crystal, symmetry, system, functional, remark, result, experiment
V3Mo5, Im-3m, -, r2SCAN meta-GGA, -, resistivity at 300 K 5 μΩ cm, -
KAu, Cmcm, -, vdW-DF-cx, -, volume 32 Å³ per atom, -
LaPdZn2Si, Imm2, -, HSE06 hybrid DFT, -, volume 19 Å³ per atom, -
Ga3AlPAs3, P3m1, -, GFN1-xTB (tight binding), without LO-TO splitting, top optical phonon 340 cm⁻¹, -
La3Al2, Immm, on the lattice of La3In2, DFT (PBEsol), -, "density of states within about 0.2 eV of the Fermi level 0.928 states/eV per atom; Drude plasma energy (mean over directions) 2.832 eV; resistivity times mean free path, ρλ (mean over directions) 22.29 10⁻¹⁶ Ω m²", -
AuGa2AlAs4, I-42m, -, GFN1-xTB (tight binding), -, lowest optical phonon at the zone centre (negative if imaginary) 48.43 cm⁻¹, -
CsYS2, P6_3/mmc, -, DFT (PBEsol), without LO-TO splitting, top optical phonon 304 cm⁻¹, -
CdHg3Zn2S6, P3m1, -, PET-MAD-S 1.6 (machine-learned potential), -, volume 24 Å³ per atom, -
Ca4GeAs, P4/mmm, -, DFT (PBEsol), -, "elastic constant C33 89.55 GPa; elastic constant C44 18.40 GPa; Drude plasma energy (mean over directions) 2.526 eV; Drude plasma energy (in the basal plane) 2.425 eV; Drude plasma energy (along c) 2.717 eV; resistivity times mean free path, ρλ (mean over directions) 30.01 10⁻¹⁶ Ω m²", -
TiNbAu, P4/nmm, +1.6% uniaxial strain along [100], DFT (PBEsol), -, volume 17 Å³ per atom, -
YCu2GeAs, I4mm, on the lattice of YRu2GeAs, r2SCAN meta-GGA, doubtful, density of states within about 0.2 eV of the Fermi level 0.398 states/eV per atom, -
Cd2TeSe, P-4m2, -, DD-RSH-CAM, -, calculated band gap 1.2 eV, -
Pb2SrS3, Immm, -, HSE06 hybrid DFT, -, energy of formation -1.2 eV per atom, -
Pd3Zn, Pm-3m, -, PET-OMAD-S (machine-learned potential), -, volume 14 Å³ per atom, -
tetragonal AgInSe2, -, +1.5% biaxial strain in the (110) plane, DFT-LDA, -, volume 28 Å³ per atom, unstrained AgInSe2 (I-42d): volume = 27.00 Å³/atom (diffraction)
AlPTe3Se, P1, -, r2SCAN meta-GGA, -, mean electron mass 0.50 electron masses, -
ZrTi2Pt3Si3, P3m1, +2% biaxial strain in the (0001) plane, r2SCAN meta-GGA, without LO-TO splitting, top optical phonon 337 cm⁻¹, -
InGaAlN3, P3m1, -1% biaxial strain in the (11-20) plane, B1WC, -, calculated smallest direct gap 1.945 eV, -
1T-NbS2, -, -, DFT-LDA, -, density of states within about 0.4 eV of the Fermi level 0.538 states/eV per atom, -
HfW2C2, C2/m, -, DFT (PBEsol), -, calculated band gap 0.0 eV, -
ThCr2Si2-type BaRh2As2, I4/mmm, -, HISS, -, volume 21 Å³ per atom, -
Co4SnSi7, P-43m, -, r2SCAN meta-GGA, -, energy of formation -0.3 eV per atom, -
SrCaF2Br2, P-1, -, SevenNet-0 (machine-learned potential), -, bulk modulus 22 GPa, -
TiTaCu, P4/nmm, -, optPBE-vdW, -, energy of formation -0.1 eV per atom, -